Calculated properties

At the PBEsol level, RbLi2Sb (Fm-3m, cubic) shows a min. optical phonon freq. at Γ (imag. as negative) of 91.80 cm-1.
According to r2SCAN, cubic vacancy-ordered double perovskite Rb2TeI6 (fixed Cs2TeI6 cell) has a ⟨d_NN⟩ of 3.234 Å and an average Rb-site bond length (12 nearest neighbors) of 4.206 Å.
At the PBE level, La2NiS4 (I4/mmm, tetragonal) (-2% axial strain in the [001] direction) shows a volume per atom of 23.0 Å³ per atom.
At the PBE level, ordered Na0.5Li0.5Ta0.5Nb0.5O3 (C2, monoclinic) (-2% biaxial strain parallel to (100)) shows a volume per atom of 13.0 Å³ per atom.
According to PBEsol, Mg4Hg3O7 (R-3m, rhombohedral) (remark: doubtful) has a mean density of states in a window of roughly ±0.4 eV centred on E_F of 0.062 states/eV per atom.
According to r2SCAN, PbSnSTe (Pmm2) (+3% biaxial strain in the (001) plane, other dimensions held) has an energy difference ΔE with respect to the unstrained lattice of 16.17 meV atom⁻¹ and an average of the two in-plane principal stresses (tension taken as positive) of 2.595 GPa.
According to LDA, ordered Zr0.5Hf0.25Ti0.25O2 (P1, triclinic) (+1% biaxial strain parallel to (100)) has a lattice strain Δd/d_0 of the (100) planes of -0.699 %.
At the PBEsol level, ordered Zr0.5Ti0.5Ge (Pmma, orthorhombic) shows a volume per atom of 17.1 Å³ per atom.
According to PBEsol, LaSc2LuO6 (R32) (remark: doubtful: it includes the strain energy of another functional's geometry) has an E_form of -3.52 eV atom⁻¹.
According to GW (G₀W₀@PBEsol), AlB3N4 (P-6m2) (at 2 GPa) has a calculated electronic band gap of 3.98 eV.
At the MACE-MPA-0 (machine-learned potential) level, ThNi2 (Fd-3m) shows a polycrystalline longitudinal elastic wave velocity v_l of 3.397 km s⁻¹, an isotropic aggregate V_S of 1.303 km s⁻¹ and an elastic Debye temperature θ_D of 172.5 K.
At the r2SCAN level, AlB2-type YB2 (+2.4% biaxial strain parallel to (0001)) shows a volume per atom of 12.6 Å³ per atom. When unstrained YB2 (P6/mmm) is measured, the volume is 11.98 Å³/atom (diffraction).
At the PBEsol level, ZnB2CSi (Pmn2_1, orthorhombic) shows a mean density of states in a window of roughly ±0.2 eV centred on E_F of 0.112 states/eV per atom.
According to PBEsol, EuZrO2Cl2 (P4mm, tetragonal) has a crystal density of 5.734 g cm⁻³, a ⟨d_NN⟩ of 2.425 Å, an a of 3.745 Å, a unit-cell edge length c of 7.145 Å and an average Zr-site bond length (4 nearest neighbors) of 2.062 Å.
According to PBE, SnCO4 (I-4) (remark: without LO-TO splitting) has a maximum zone-center phonon frequency (no LO-TO splitting) of 946 cm-1.
According to PET-OMAD-S (machine-learned potential), HfWSi (Ima2, orthorhombic) (remark: without LO-TO splitting) has a maximum zone-center phonon frequency (no LO-TO splitting) of 402 cm-1.
According to PBE, ordered Sc0.5Al0.5N (I4_1/amd, tetragonal) has a volume per atom of 10.1 Å³ per atom.
According to PBE, SnWO5 (Pmn21) (-1% biaxial strain in the (001) plane) has an a of 3.779 Å, a b lattice parameter of 3.854 Å, a unit-cell edge length c of 13.81 Å, a crystal density of 6.316 g cm⁻³, a ⟨d_NN⟩ of 1.896 Å and a minimum first-shell distance around O of 1.791 Å.
According to PBE, Ni3Sn2Sb2 (C2/m) (+1% uniaxial strain along [001]) has an a of 12.31 Å, a b lattice parameter of 4.077 Å, a unit-cell edge length c of 5.357 Å, a crystal density of 8.321 g cm⁻³, a ⟨d_NN⟩ of 2.596 Å and a minimum first-shell distance around Sb of 2.543 Å.
According to r2SCAN, Rb2PbSeSO6 (R-3m, rhombohedral) has a volume per atom of 18.3 Å³ per atom.
According to PBE, K2NaAlF6 (Fm-3m) (+2% biaxial strain in the (111) plane, other dimensions held) (remark: doubtful) has a hole effective mass m_h* harmonically averaged over directions of 4.344 mₑ.
At the LDA level, SiGe5N8 (Pm) shows a calculated smallest valence-to-conduction band gap at the same k-point of 2.510 eV.
According to r2SCAN, Ge2SbInTe5 (P3m1, trigonal) (remark: doubtful: it includes the strain energy of another functional's geometry) has an E_form of -0.14 eV atom⁻¹.
According to EAM (force field), CuFe (R-3m, rhombohedral) has a compression modulus of 134 GPa.
At the PBEsol level, Ga2NAs (R3m, rhombohedral) shows a mean density of states in a window of roughly ±0.2 eV centred on E_F of 0.140 states/eV per atom.
At the PBE level, tetragonal BaTiO3 (P4mm, tetragonal) (+1.2% axial strain in the [001] direction) shows a volume per atom of 13.6 Å³ per atom. In the lab, unstrained BaTiO3 (P4mm) shows a volume of 12.81 Å³/atom (298 K, diffraction).
According to r²SCAN+SOC, YInF6 (P4/mmm, tetragonal) (+1.5% biaxial strain parallel to (110)) has a volume per atom of 19.5 Å³ per atom.
At the PBEsol level, Ba2GaTaN4 (P4mm, tetragonal) (remark: doubtful) shows a hole effective mass m_h* harmonically averaged over directions of 0.539 mₑ.
At the HSE06@PBE level, ordered Ga0.25Al0.75Sb0.5As0.5 (Pm, monoclinic) (-1% axial strain in the [010] direction) shows a calculated electronic band gap of 1.01 eV.
At the PBE level, WMo (Cmmm) shows a volume per atom of 16.0 Å³ per atom.
At the optB88-vdW level, 1T-TaSe2 (P-3m1, trigonal) (+1% biaxial strain parallel to (0001)) (remark: without LO-TO splitting) shows a maximum zone-center phonon frequency (no LO-TO splitting) of 244 cm-1.
According to MEAM (force field), NiAl6 (I4/mmm, tetragonal) has a volume per atom of 15.2 Å³ per atom.